Compound; Symmetry; System; Method; Remark; Result; measured
trigonal platinum dibismuthide; P31m; +1.2% biaxial strain parallel to (0001); DFT-PBE; -; V/N 27.4 Å^3/atom; unstrained PtBi2 (Pa-3): volume = 25.08 Å³/atom (diffraction)
2H-tungsten diselenide; P63/mmc; -; GFN1-xTB (tight binding); without LO-TO splitting; highest-frequency Γ mode without LO–TO splitting 311 1/cm; highest zone-centre phonon = 310 cm⁻¹ (resonant Raman scattering)
bcc tungsten; -; -; DFT-PBE; -; "elastic stiffness c44 145.3 GPa; polycrystalline Poisson's ratio ν (Hill average) 0.293; polycrystalline longitudinal elastic wave velocity vl 5.235 km s⁻¹; speed of sound (shear waves, polycrystal) 2.835 km s⁻¹; θD from elastic constants 372.0 K"; C44 = 157 GPa (bcc, single crystal), Poisson's ratio = 0.27 (polycrystal, 298 K), longitudinal speed of sound = 5.22 km/s (298 K, annealed), transverse speed of sound = 2879 m/s, or 2.879 km/s (bcc, polycrystal), Debye temperature = 400 K (compiled low-temperature limit)
rhombohedral ZnAl; R-3m; +2% biaxial strain parallel to (0001); PET-OMAD-S (machine-learned potential); without LO-TO splitting; highest-frequency Γ mode without LO–TO splitting 302 1/cm; -
Ti4TaW3C4; Cm; +3% biaxial strain in the (001) plane; DFT-r2SCAN; -; V/N 13.2 Å^3/atom; -
rhombohedral CoNiGe4; R-3m; -; PET-OMat-S (machine-learned potential); without LO-TO splitting; highest-frequency Γ mode without LO–TO splitting 231 1/cm; -
rhombohedral CuAlAsCl; R3m; +2.4% biaxial strain parallel to (0001); DFT-PBEsol; -; strain perpendicular to the (0001) plane -1.499 %; -
Mg2Cd2S3Se; Cmmm; -1% biaxial strain in the (010) plane; PET-OMAD-S (machine-learned potential); -; V/N 19.1 Å^3/atom; -
orthorhombic PtNiSi2; Pmn21; -; DFT-PBE; doubtful: it includes the strain energy of another functional's geometry; ΔHf -0.56 eV per atom; -
MoReS4; -; 2D sheet; rSCAN; -; electron work function 4.68 eV; -
tetragonal Ba3SnTi2O9; P4/mmm; +0.5% biaxial strain parallel to (100); DFT-PBE; -; "length of lattice vector c 12.25 Å; calculated density 6.270 g/cc; mean distance to the closest neighbouring atom 2.182 Å; d_min(Sn–first shell) 2.032 Å; largest Sn–ligand distance in the first coordination shell 2.146 Å; strain perpendicular to the (100) plane -0.345 %"; -
orthorhombic germanium selenide; -; -; PET-OMAD-S (machine-learned potential); doubtful: it includes the strain energy of another functional's geometry; energy relative to the rock-salt phase 10.95 meV atom⁻¹; -
orthorhombic Ga2AlP3; Cmc21; +2.4% (100) biaxial strain, out-of-plane dimension fixed; revPBE; -; hole conductivity effective mass (directional harmonic mean) 0.306 m₀; -
trigonal magnesium silicon nitride; P3m1; -; PBEsol+D3(BJ); -; ΔHf -1.16 eV per atom; -
Na2NiAlF7 weberite; -; [100]–[001] shear strain: +1.2%; DFT-PBEsol; -; "highest spin moment of any atom 1.649 μ_B; strain energy 0.173 meV atom⁻¹; shear stress σs 0.369 GPa"; unstrained Na2NiAlF7 (phase not stated): ordered moment = 1.1 μB (for Ni, 4.2 K, neutron diffraction)
In2GaAlSb4; Fmm2; -; DFT (LDA); -; theoretical electronic band gap 0.00 eV; -